Computed values

formula & space group & experimental value & theory & remark & volume [Å³ per atom] \\
\hline
InGaSb2 & Cm & - & MACE-MPA-0 (machine-learned potential) & - & 26.5 \\
BiTeI & P3m1 & - & DFT-LDA & - & 35.5 \\
CuNbO$_{3}$ & C2/m & - & AM05 & - & 15.2 \\
GeAlAsSe & P4/mmm & - & PET-OMat-S (machine-learned potential) & - & 20.4 \\
inverse perovskite Ba$_{3}$PbO & - & volume 32.54 Å³/atom (diffraction) & GGA-PBEsol & - & 32.4 \\
Ta$_{2}$NbVO$_{10}$ & Pm & - & GGA-PBE & - & 16.9 \\
AlGaSb$_{2}$ & P$\bar{4}$m2 & - & PBE+D3 & - & 29.8 \\
Ca$_{4}$Se$_{3}$SO$_{12}$ & Pm & - & MACE-MPA-0 (machine-learned potential) & - & 14.8 \\
CoPtSi$_{2}$ & Pmc2$_{1}$ & - & GGA-PBEsol & - & 13.1 \\
La$_{3}$ZnO$_{4}$ & P$\bar{4}$3m & - & MACE-MPA-0 (machine-learned potential) & - & 22.8 \\
WVS4 & C2/m & - & r2SCAN+D3(BJ)-ATM & - & 17.7 \\
ferroelectric LiNbO$_{3}$ & R3c & volume 10.62 Å³/atom (293 K, diffraction) & GGA-PBEsol & - & 10.5 \\
Au4CoCuSn2 & I4mm & - & DFT-LDA & - & 16.7 \\
LaTeO & Cmce & - & MACE-MPA-0 (machine-learned potential) & - & 23.3 \\
PbBiFeZrO$_{6}$ & Imm2 & - & MACE-MPA-0 (machine-learned potential) & - & 15.2 \\
gamma-MoC & - & - & GGA-PBEsol & - & 10.1 \\
MgZn3O4 & R3m & - & SevenNet-0 (machine-learned potential) & - & 12.4 \\
Zn4SO3 & P3m1 & - & GGA-PBEsol & - & 13.4 \\
Ge$_{2}$BiSb$_{3}$Te$_{8}$ & Cm & - & GGA-PBEsol & - & 31.9 \\
WMoN$_{2}$ & Cm & - & GGA-PBE & - & 10.1 \\
gamma-TiAl & P4/mmm & - & SevenNet-l3i5 (machine-learned potential) & - & 16.2 \\
BiTa$_{2}$Ge$_{2}$Sb & P4mm & - & PET-OMat-S (machine-learned potential) & - & 20.1 \\
Tl8C4Te2SeS & R3m & - & PET-MAD-S 1.6 (machine-learned potential) & - & 25.5 \\
In2AlGaP3As & Cm & - & GGA-PBE & - & 24.2 \\
θ-Al$_{2}$Cu & - & volume 14.96 Å³/atom (diffraction) & EAM (force field) & - & 15.8 \\
Si$_{5}$C$_{7}$ & P1 & - & GFN1-xTB (tight binding) & - & 9.9 \\
Tl$_{3}$AsSeS$_{2}$ & Cm & - & r²SCAN & - & 28.6 \\
MoSTe & Cm & - & PBE+D3(BJ) & - & 21.0 \\
HfTi$_{2}$Zr$_{3}$N$_{4}$ & Cm & - & GGA-PBEsol & - & 13.1 \\
CdHgSe$_{2}$ & P3m1 & - & Stillinger-Weber (force field) & - & 27.9 \\
ZrTiCl$_{8}$ & P2 & - & PBE+D3(BJ) & - & 25.9 \\
LaAlNb2O8 & Cm & - & MACE-MPA-0 (machine-learned potential) & doubtful: it relaxed to a cell whose proportions differ from the given one's by over 8% & 14.9 \\